Calculated properties

Compound; Symmetry; Case; measured; Theory; Volume per atom [Å³ per atom]
BiAgCuF8; #8; -1.5% uniaxial strain along [100]; -; DFT (r2SCAN); 14
IrCuMo4WTa; #25; +3% biaxial strain in the (010) plane; -; hybrid DFT (HSE06); 16
InGaSe2Te; Cm; -; -; r2SCAN+D3(BJ); 27
InAlGa6SrBa; #44; -; -; DFT-PBEsol; 23
CuAg; Pmma; -; -; MACE-MPA-0 (machine-learned potential); 15
Ga6NP4As; #156; at 7.5 GPa; -; PET-MAD-S 1.6 (machine-learned potential); 18
Ni3Co3Ru2Ta2Ti2; #8; -; -; DFT (r2SCAN); 13
YbRbS2; #194; -; YbRbS2 (R-3m): volume = 26.11 Å³/atom (293 K, diffraction); hybrid DFT (HSE06); 26